Calculated properties

DFT-PBEsol gives Cu₆Ni [No. 12] a computed band gap of 0.00 eV. TPSS predicts that the point defect N_O (next to 3 In and 1 Zn) in In₄ZnCdO₈ [No. 119] (1 of 16 replaced) has a net spin moment of the cell of 1 μB and a largest spin moment on one atom of 0.493 μB. PBE+D3(BJ) predicts that IrTaS₄ [No. 31] has a volume of 18.6 Å³ per atom. rev-vdW-DF2 predicts that the point defect Mo_Ta (q = 0) in MoTaSe₄ [No. 187] (24-site supercell, all Δμ = 0 relative to the elemental phases) (remark: doubtful: it includes the strain energy of another functional's geometry) has a formation energy of 0.35 eV. r2SCAN+D3(BJ) gives H₄SnN₂F₂ [No. 12] a formation energy of -1.12 eV per atom. DFT-PBE predicts that the point defect Nᵢ (q = 0) in GaBNSb [No. 156] (periodic cell with 36 atoms) has a density of states within about 0.4 eV of the Fermi level of 0.148 states/eV per atom. HSE06@PBE gives Sr2Ca2SiGe [Pmn21] a computed smallest direct gap of 0.856 eV. DFT-PBEsol gives Ti₂AgNaRb₂O₆ [No. 5] a mean distance from Na to its 5 nearest neighbours of 2.345 Å and a mean distance from Ag to its 5 nearest neighbours of 2.378 Å. DFT-r2SCAN gives the point defect As_Be in B2 CoBe (1 of 16 replaced) a lattice constant a of 2.594 Å, a mean distance from the doped site to its 8 nearest neighbours of 2.286 Å and a change in volume per atom of 2.401 %. DFT-r2SCAN gives the point defect v_C (q = 0) in Si₄C₃Ge [No. 215] (periodic cell with 64 atoms) (remark: doubtful) a density of states within about 0.4 eV of the Fermi level of 0.056 states/eV per atom. PBE+D3(BJ) predicts that Sb₂SeS₂ [No. 62] has a mean distance from S to its nearest neighbour of 2.541 Å. DFT-r2SCAN predicts that Zr2AlC MAX phase [P63/mmc] has a lattice constant a of 3.319 Å and a lattice constant c of 14.59 Å. Experiment gives it a = 3.32, c = 14.56 Å. DFT-PBE gives SnSi₂Ge₃ [No. 156] a density of states within about 0.4 eV of the Fermi level of 0.078 states/eV per atom. EAM (force field) gives FeCo4 [I4/mmm] an elastic constant C44 of 99.90 GPa, a Poisson's ratio (Hill average) of 0.354, a longitudinal speed of sound in a polycrystal of 5.205 km/s, a transverse speed of sound in a polycrystal of 2.473 km/s and an elastic Debye temperature of 369.7 K. optB88-vdW gives zincblende CdSe a Poisson's ratio (Hill average) of 0.370, a longitudinal speed of sound in a polycrystal of 3.478 km/s, a transverse speed of sound in a polycrystal of 1.578 km/s and an elastic Debye temperature of 170.5 K. Measurements on CdSe (P63mc) find a Poisson's ratio of 0.38 (polycrystal, 295 K, from pulse-echo speeds of sound), a longitudinal speed of sound of 3.63 km/s, a transverse speed of sound of 1.59 km/s and a Debye temperature of 180 K. DFT-PBE predicts that the (1 0 1) face of In₂Zn [No. 140] (film 10.8 angstroms in thickness) has a density of states within about 0.2 eV of the Fermi level of 0.510 states/eV per atom. DFT-PBE gives a neutral Ge vacancy in Sn3Ge [P-4m2] (under -1.6% of biaxial strain in the (001) plane, 32-atom cell) a mean outward shift of the defect site's first shell of neighbours of -0.508 Å and a largest shift of a host atom of 0.528 Å. r2SCAN+rVV10 predicts that the (100) surface of TiNiSi2 [Pmn21] (7.6 Å film) has a density of states within about 0.2 eV of the Fermi level of 0.416 states/eV per atom. DFT-PBEsol gives the point defect Pt_Si (q = 0) in PtHfSi [No. 62] (periodic cell with 24 atoms) a mean outward shift of the defect site's first shell of neighbours of 0.041 Å and a largest shift of a host atom of 0.181 Å. DFT-PBEsol gives the (010) surface of TaNb2CN2 [Imm2] (4.4 Å film) a work function of 3.20 eV. DFT-HSE06 predicts that the point defect C_Si (q = 0) (site 1 of 3) in 6H-SiC [No. 186] (periodic cell with 48 atoms) has a computed widest gap near the Fermi level of 2.412 eV and a computed gap between filled and empty levels of 2.412 eV. In the lab, undoped SiC (6H, P63mc) shows a band gap of 2.9 eV. DFT-PBE gives Fe2PtPd [Pmmm] a formation energy of -0.15 eV per atom. DFT-PBE gives the (112̄0) face of Al₄As₃Sb [No. 160] (film 8.3 angstroms in thickness) a mean distance to the nearest neighbour of 2.489 Å, a distance between the film's outermost nuclei of 7.358 Å and a shortest distance between two atoms of 2.451 Å. HSE03 gives the point defect Fe_Mg (q = 0) in Fe₂MgO₄ [No. 141] (periodic cell with 28 atoms) a computed widest gap near the Fermi level of 1.533 eV, a computed gap between filled and empty levels of 0.000 eV, a net spin moment of the cell of 4 μB and a largest spin moment on one atom of 4.200 μB. DFT-PBE predicts that ZrHfO₄ [No. 115] has a lattice constant a of 3.606 Å and a lattice constant c of 5.255 Å. MACE-MPA-0 (machine-learned potential) gives AgCuO [No. 67] a shear modulus (Hill average) of 3.98 GPa, a Young's modulus (Hill average) of 11.73 GPa, a Poisson's ratio (Hill average) of 0.472, a longitudinal speed of sound in a polycrystal of 3.390 km/s, a transverse speed of sound in a polycrystal of 0.778 km/s and an elastic Debye temperature of 105.5 K. DFT-r2SCAN gives the (1 0 1) face of β-MoGe₂ [No. 139] (film 12.4 angstroms in thickness) a work function of 4.95 eV. PBE+D3 predicts that the (0 1 0) face of SnCd₂O₄ [No. 55] (film 10.0 angstroms in thickness) has a computed band gap of 0.72 eV. DFT (LDA) gives the (0 0 1) face of Mo₂W [No. 63] (film 4.4 angstroms in thickness) a work function of 4.43 eV. DFT-PBEsol predicts that the (112̄0) face of Ge₃SSeTe [No. 156] (film 9.9 angstroms in thickness) has an ionization potential of 4.68 eV. RPBE+D3 predicts that the (1 1 1) face of Cu3Au-type Au₃Li (film 9.2 angstroms in thickness) (remark: doubtful) has a density of states within about 0.2 eV of the Fermi level of 0.301 states/eV per atom. DFT-PBEsol predicts that MnCoB2 [Pmc21] has a mean distance from Mn to its 7 nearest neighbours of 2.129 Å.